First-principles data

Task: estimate the non-SCC DFTB (tight binding) result for silica (SiO₂) (space group No. 5) (5 GPa).
Answer: volume 14.6 Å³ per atom
Experiment gives SiO2 (P3221) at ambient pressure a volume of 12.55 Å³/atom (diffraction).

Q: What does r2SCAN meta-GGA give for an ultrathin sheet of ordered WS₀.₅Se₁.₅ (uniaxial ΔL/L_0 = +1.6% along the in-plane direction orthogonal to a shortest lattice vector)?
A: The calculated band gap is 1.61 eV.

Q: What does DFT (PBE) give for HfZr3S8 (space group P-43m) (remark: doubtful: it includes the strain energy of another functional's geometry)?
A: The energy of formation is -1.35 eV per atom.

Task: estimate the RPBE result for IrAl2 (space group P4/mmm) (+0.5% uniaxial strain along [110]).
Answer: volume 17.6 Å³ per atom